formula  space group  system  experiment  functional  remark  CBM effective mass [m₀]
Sb<sub>2</sub>SSeI<sub>2</sub>  Pmn2<sub>1</sub>  (001) plane strained biaxially by -1%  -  PBE+D3(BJ)  doubtful: the k-points may have missed a band edge, or a crossing of bands  0.32
Ba<sub>2</sub>SrTi<sub>3</sub>O<sub>9</sub>  P4/mmm  uniaxial strain ε = -3% along [100]  -  DFT (PBEsol)  -  0.57
BaNCTeCl  P21/m  -2.4% biaxial strain in the (100) plane  -  PW91  -  1.35
ordered Sn<sub>0.5</sub>Si<sub>0.5</sub>O<sub>2</sub>  P2<sub>1</sub>  (001) plane strained biaxially by +3%  -  DFT (PBE)  -  0.63
tausonite (SrTiO<sub>3</sub>)  -  -  electron mass = 1.8 mₑ (roughly, a density-of-states mass, at light doping, below 9 K, from the electronic specific heat, on Nb-doped single crystals)  DFT (r2SCAN)  -  0.60
ordered W<sub>0.75</sub>Mo<sub>0.25</sub>O<sub>3</sub>  Pmm2  uniaxial strain ε = +1.2% along [010]  -  DFT (PBE)  doubtful  0.24
HfPtS4  P2/m  -  -  rev-vdW-DF2  -  0.42
CdHgCa<sub>2</sub>S<sub>4</sub>  P3m1  -  -  DFT (r2SCAN)  -  0.18
KLiTe  P4/nmm  +3% equibiaxial strain in (001), other strain components zero  -  WC  -  0.24
Mg6CdZnO8  P4/mmm  -2% uniaxial strain along [001]  -  DFT (PBE)  -  0.27
LiInO<sub>2</sub>  I4<sub>1</sub>/amd  -  -  PBEsol+D3(BJ)  -  0.29
Sn4GeSe10  P-3m1  -  -  r2SCAN+rVV10  doubtful: the gap is so narrow that the bands may be inverted  0.43
NaLiBi2O6  R3  -  -  DFT (PBE)  -  0.39
LaGd3S6  P3m1  -  -  r2SCAN+rVV10  -  0.56
InScAlN<sub>3</sub>  P2<sub>1</sub>  -  -  DFT (PBE)  -  0.48
ZnSiPAs  I212121  -  -  DFT (PBE)  -  0.36
YLuGa<sub>2</sub>O<sub>6</sub>  I-42m  -  -  DFT (PBE)  -  0.99
CaCdF4  R-3m  -  -  DFT (PBE)  -  0.56
WMoS3Se  P3m1  -1.5% uniaxial strain along [1-100]  -  GFN1-xTB (tight binding)  doubtful  1.30
Rb4HgP2  R-3m  on the lattice of K4HgP2  -  DFT (PBEsol)  -  0.30
Na<sub>2</sub>TaNbO<sub>6</sub>  Pm  -  -  DFT (PBEsol)  -  0.46
paraelectric LiNbO<sub>3</sub>  R-3c  under 4 GPa pressure  -  DFT (PBE)  -  0.58
Al<sub>3</sub>B<sub>2</sub>P<sub>2</sub>As<sub>3</sub>  R3m  (11-20) plane strained biaxially by -3%  -  DFT (PBE)  doubtful: the gap is so narrow that the bands may be inverted  0.41
SrLaGaO4  I4mm  +1.5% biaxial strain in the (110) plane, other dimensions held  -  WC  -  0.74
Hf<sub>2</sub>TiSnS<sub>8</sub>  Cm  (100) plane strained biaxially by +3%  -  PBE+D3(BJ)  doubtful: the gap is so narrow that the bands may be inverted  0.58
α-Bi<sub>2</sub>SeO<sub>5</sub>  -  -4.5% equibiaxial strain in (100), other strain components zero  -  r2SCAN+D3(BJ)  -  0.70
elpasolite Cs<sub>2</sub>LiYCl<sub>6</sub>  -  -  -  DFT (PBEsol)  -  1.22
CdZnTe2  P3m1  -  -  DFT (PBE)  -  0.08
Ag<sub>3</sub>SbO<sub>3</sub>  R3c  -  -  DFT (PBEsol)  -  1.23
Al<sub>7</sub>As<sub>4</sub>Sb<sub>3</sub>  R3m  (0001) plane strained biaxially by +1%  -  optB88-vdW  -  0.08
KLiNb<sub>2</sub>O<sub>6</sub>  R3  (0001) plane strained biaxially by -1%  -  DFT (PBE)  doubtful  2.25
BaO  P4/nmm  -  BaO (phase not stated): electron mass = 0.59 m_e (600 K, Hall mobility)  DFT-LDA  -  0.71